[PBE0] Pb3HfTiO7 (space group I4mm): calculated smallest direct gap = 3.715 eV
[SCAN] PbHfS3 (space group Pm-3m): calculated smallest direct gap = 1.077 eV
[LDA (VWN)] YGe2SbTe5 (space group P3m1), under 4 GPa pressure: calculated smallest direct gap = 0.353 eV
[DFT (LDA)] TaSbO5 (space group I4mm): calculated smallest direct gap = 1.965 eV
[rSCAN] Na2S (space group Fm-3m): calculated smallest direct gap = 3.081 eV
[PBE0@PBE] B3NAs2 (space group Imm2): calculated smallest direct gap = 2.163 eV
[PBE0] CuAu-ordered Ga2AsP: calculated smallest direct gap = 2.388 eV [experiment: GaP0.5As0.5 (alloy, F-43m): smallest direct gap = 2.04 eV (polycrystal, 1e+17 carriers per cm³, 300 K, electroreflectance)]
[HSE06@PBE] KBiHf2O6 (space group Pmm2): calculated smallest direct gap = 4.910 eV
[DFT-HSE06] BaPbTi2O6 (space group Amm2): calculated smallest direct gap = 3.686 eV
[optB88-vdW] W3MoSe8 (space group Pmm2): calculated smallest direct gap = 1.249 eV
[MS2] ZrTi3O8 (space group P-4m2), uniaxial [110] strain of +1.5%, laterally clamped: calculated smallest direct gap = 2.588 eV
[GW (G0W0 from PBEsol)] wurtzite ZnSe (space group P6_3mc): calculated smallest direct gap = 2.357 eV [experiment: band gap = 2.8 eV (wurtzite, 0 K, direct)]
[DFT-PBE] InBr (space group Cmcm), uniaxial strain ε = +2% along [100]: calculated smallest direct gap = 1.218 eV [experiment: unstrained InBr (Cmcm): smallest direct gap = 2.33 eV (2 K, polarised reflection)]
[DFT-PBEsol] Li2TaNbO6 (space group R3), under 8 GPa pressure: calculated smallest direct gap = 3.705 eV
[r²SCAN+rVV10] ScPb2BiO6 (space group Fm-3m), in the ScPb2TaO6 lattice: calculated smallest direct gap = 2.653 eV
[DFT-PBEsol] GaAlO3 (space group Cm), under biaxial strain of -0.8% in the (100) plane: calculated smallest direct gap = 3.342 eV [experiment: GaAlO3 (alloy, R-3c): band gap = 6.45 eV (film, XPS energy-loss onset)]
[HSE06@PBE] SrCaPt3O8 (space group R3m): calculated smallest direct gap = 2.615 eV
[PBE0@PBE] Li16Sb2N8O (space group R-3), under 9 GPa pressure: calculated smallest direct gap = 4.710 eV
[DFT-PBE] CsCuO2 (space group Cmcm), under biaxial strain of +1.5% in the (001) plane: calculated smallest direct gap = 1.282 eV
[DFT-PBEsol] Mg5CdO6 (space group C2/m), under biaxial strain of +1.5% in the (001) plane: calculated smallest direct gap = 2.715 eV
[B3LYP] Cu2InAlO4 (space group P-3m1), on the lattice of Cu2GaAlO4: calculated smallest direct gap = 3.892 eV
[WC] CaMg2As2 (space group P-3m1): calculated smallest direct gap = 1.536 eV
[DFT-HSE06] Hg2Cd4Se5Te (space group P3m1), on the lattice of Hg2Zn4Se5Te: calculated smallest direct gap = 0.328 eV
[DFT-PBEsol] half-Heusler ScNiBi: calculated smallest direct gap = 1.039 eV